| crystal | symmetry | case | functional | atomic volume [Å³/atom] | expt. |
|---|---|---|---|---|---|
| Zr2TiS2Se4 | C2/m | - | rVV10 | 24.0 | - |
| 1T-PdSe2 | P-3m1 | - | r2SCAN | 20.5 | PdSe2 (Pbca): volume = 21.20 Å³/atom (diffraction) |
| Ti4ZnCoN2 | Amm2 | - | r2SCAN | 12.0 | - |
| InGaTeS2 | #36 | - | rVV10 | 26.4 | - |
| Mg2CdZnO4 | #8 | +1% biaxial strain parallel to (001) | MACE-MPA-0+D3(BJ) (machine-learned potential) | 13.1 | - |
| ordered Sn0.2Ge0.6Si0.2 | #44 | - | GFN1-xTB (tight binding) | 25.2 | - |
| CaNiC | #131 | - | vdW-DF-cx | 15.5 | - |
| ordered Mg0.75Cd0.25Te | #115 | - | PET-OMAD-S (machine-learned potential) | 33.6 | - |